DFT results

AgCs3Te [P63/m, No. 176], uniaxially strained by -0.5% along [0001] by r²SCAN+rVV10 (remark: doubtful) -> DOS within ~0.2 eV of E_F 0.343 states/eV per atom
Ir3Rh3TaV2Zn3 [Imm2, No. 44] by AM05 (remark: doubtful: it includes the strain energy of another functional's geometry) -> ΔE_mix vs. I-4m2 TaIrRhZn and I-4m2 VIrRhZn 2.541 meV/atom
AlSc2Zn [P4/mmm, No. 123], +3% equibiaxial strain in (110), other strain components zero by hybrid DFT (HSE06) -> lowest zone-centre optic mode frequency (negative when imaginary) 140.4 1/cm
Au2BiCs4Sb [Amm2, No. 38] by AK13 (remark: doubtful) -> hole eff. mass (directional harmonic avg.) 2.251 m₀
InRu2Zr [Cmmm, No. 65] by MACE-MPA-0 (machine-learned potential) -> highest zone-center phonon frequency of the computed cell 214.0 1/cm
CGeSi6 [R3m, No. 160], under an applied pressure of 5 GPa by GFN1-xTB (tight binding) -> calculated bandgap 0.00 eV
Sr2CaMgO4 [Cmmm] by rigid-ion Morse (force field) -> shear modulus (VRH average) 45.93 GPa, isotropic Young's modulus in the Voigt–Reuss–Hill (VRH) scheme 115.6 GPa, highest zone-center phonon frequency of the computed cell 573.5 1/cm, ν (Hill average) 0.259, aggregate compressional wave velocity V_P 5.734 km/s, polycrystalline shear wave velocity 3.273 km/s
AsAuTe [Cm, No. 8] by MS2 (remark: doubtful: it includes the strain energy of another functional's geometry) -> ΔE_f 0.00 eV/atom
Mg2CdZnTe4 [Pmm2], +3.38% shear strain between [010] and [100] by DFT-PBEsol -> static dielectric constant ε_0 9.7
Ba2Zn4BiP3 [C222] by r²SCAN+SOC (remark: doubtful: it includes the strain energy of another functional's geometry) -> ΔE_f -0.48 eV/atom
Ca3Hg2P4 [C2/m, No. 12] by rVV10 (remark: doubtful: it includes the strain energy of another functional's geometry) -> ΔE_f -0.67 eV/atom
CsK3Cl4 [Cmmm], +4.5% biaxial strain in the (010) plane by M11 -> calculated E_g^dir 10.30 eV
CuGaY2 [Fm-3m, No. 225] by HISS -> lowest zone-centre optic mode frequency (negative when imaginary) 82.13 1/cm
Bi3AsSe6 [R3m] by MACE-MPA-0+D3(BJ) (machine-learned potential) -> lowest zone-centre optic mode frequency (negative when imaginary) 19.84 1/cm
Sc3As2 [R-3m] by HSE12s -> cell volume per atom 22.8 A^3/atom; vs lab value: Sc3As2 (Pnma): volume = 20.49 Å³/atom (diffraction)
BaGa3Zn [I-4m2, No. 119] by AM05 -> DOS within ~0.2 eV of E_F 0.341 states/eV per atom